DFT results

crystal  space group  theory  remark  result  experiment
aluminum monoxide  I4/mmm  HSE06  -  calculated band gap 3.70 eV  -
V4SnB2Se  P-6m2  HSE06  doubtful: it includes the strain energy of another functional's geometry  heat of formation -0.49 eV/atom  -
cadmium thioaluminate  I4/m  N12-SX  -  volume per atom 23.3 Å³ per atom  CdAl2S4 (I-4): volume 22.82 Å³/atom (diffraction)
Cd2Mg2ZnSe5  R3m  optB86b-vdW  -  directionally averaged hole effective mass (harmonic mean) 0.330 m_e  -